Calculations on Mo6B3C in Amm2 with r2SCAN+D3(BJ)-ATM+SOC yield a density of states within about 0.2 eV of the Fermi energy of 0.471 states/eV per atom.

Calculations on Cu2Ir in C2/m with r2SCAN+rVV10 yield a mean atomic volume of 12.4 Å^3/atom.

With HSE06, we obtain for PbGa2PdCa in I4mm a ΔHf of -0.56 eV per atom.

Calculations on Cd6S5Se in P31m with PBEsol+D3 (remark: doubtful: it includes the strain energy of another functional's geometry) yield a ΔHf of -0.65 eV per atom.

Calculations on Sc2Rb2F4Br3Cl in I4mm with PBEsol yield a theoretical energy gap of 3.61 eV.

Calculations on Li3O in P-31m (using the Ag3O cell parameters) with HSEsol yield a theoretical energy gap of 0.00 eV.

With HSE06+D3(BJ), we obtain for Nb3S5Te in Cm a density of states within about 0.2 eV of the Fermi energy of 0.559 states/eV per atom.

Calculations on MgSnZn2Te4 in I-4 with PBEsol yield a stiffness matrix element C44 of -4.89 GPa.

Calculations on Pd8Al in I4/mmm with HSE12 yield a mean atomic volume of 14.7 Å^3/atom.

Calculations on CdTlPSe in R3m with r2SCAN yield a ρ_calc of 6.258 g/cm^3, an avg. NN distance rNN of 2.597 angstrom, a lattice constant a of 4.299 angstrom, a c-axis lattice parameter of 21.22 angstrom and a ⟨d⟩ from the Tl site to its 4 NNs of 2.640 angstrom.

Calculations on WP2 in Cmc21 (-2% biaxial strain in the (001) plane) with r2SCAN (remark: without LO-TO splitting) yield a highest Γ-point phonon frequency of 556 1/cm. In the lab, unstrained WP2 (Cmc21) shows a highest zone-centre phonon of 550 cm⁻¹ (single crystal, Raman scattering).

With GLLB-SC, we obtain for PbHgSe2 in P-4m2 (under biaxial strain of +2% in the (110) plane) a theoretical energy gap of 0.66 eV.

With r2SCAN, we obtain for CdPt5P in P4/mmm (on the lattice of MgPt5P) a density of states within about 0.2 eV of the Fermi energy of 0.407 states/eV per atom.

Calculations on rock-salt YN in Fm-3m (+2.4% shear strain between [001] and [110]) with r2SCAN (remark: without LO-TO splitting) yield a highest Γ-point phonon frequency of 203 1/cm.

Calculations on RhIrBaP2 in I-4m2 with HSE06 yield a ΔHf of -1.08 eV per atom.

With r2SCAN, we obtain for CuHfSc2 in P4/mmm a mean atomic volume of 20.1 Å^3/atom.

With PBEsol, we obtain for Al3Cu2Sc in P6/mmm a mean atomic volume of 15.4 Å^3/atom.

Calculations on Al2InNAs2 in Cm with MN15-L yield a theoretical energy gap of 0.00 eV.

With HSE06, we obtain for BiInRb2I6 in R-3 ((11-20) in-plane biaxial strain of -3.6%, no out-of-plane cell relaxation) a theoretical smallest direct gap of 0.675 eV.

With HSE06, we obtain for ordered Mg0.25Zn0.25Hg0.5O in P-1 a theoretical energy gap of 2.75 eV.

With HSE06, we obtain for ordered Cd0.75Zn0.25Te in I-42m a theoretical smallest direct gap of 1.620 eV.

Calculations on Sn7C in P-43m with EV93 yield a density of states within about 0.4 eV of the Fermi energy of 0.322 states/eV per atom.

With PBEsol, we obtain for CuZnAu2Sc2 in I4/mmm a ΔHf of -0.59 eV per atom.

Calculations on Ga3Al2P2Sb3 in R3m (+4.5% shear strain between [11-20] and [1-100]) with PBEsol yield an E_strain of 5.779 meV per atom and a shear component of the stress tensor of 1.564 GPa.

Calculations on AuRb5O2Te in P4/mmm (using the Rb5AgO2Te cell parameters) with SevenNet-l3i5 (machine-learned potential) yield a lowest Γ-point phonon frequency excluding acoustic modes (imaginary reported as negative) of 34.93 1/cm.

With rMS-RPBEl, we obtain for Al3Cu2La in P6/mmm a ΔHf of -0.47 eV per atom.

Calculations on NaYIn2Br6 in R3 (+3.6% shear strain between [0001] and [11-20]) with PET-MAD-S 1.6 (machine-learned potential) yield an E_strain of 1.073 meV per atom and a shear component of the stress tensor of 0.264 GPa.

With WC, we obtain for Co2YB2 in I4/mmm a density of states within about 0.2 eV of the Fermi energy of 0.332 states/eV per atom.

Calculations on LuCu2GaS4 in I-4 with PET-OMat-S (machine-learned potential) yield a bulk modulus B0 of 72 GPa.

Calculations on Mg5In in P4/mmm with HSE06 yield a density of states within about 0.2 eV of the Fermi energy of 0.344 states/eV per atom, a Voigt–Reuss–Hill shear modulus of 17.83 GPa, a Young's modulus (Voigt–Reuss–Hill average) of 46.22 GPa, a stiffness matrix element C11 of 68.21 GPa, a stiffness matrix element C12 of 10.10 GPa and a stiffness matrix element C13 of 31.28 GPa.

Calculations on kawazulite (Bi2Te2Se) with rVV10 (remark: without LO-TO splitting) yield a highest Γ-point phonon frequency of 142 1/cm. Experimentally, it has a highest zone-centre phonon of 155 cm⁻¹ (at 10 K, by Raman scattering, on a single crystal).

With TASK, we obtain for AlAsSiSe in P3m1 (-1% [11-20] uniaxial strain) a theoretical smallest direct gap of 2.836 eV.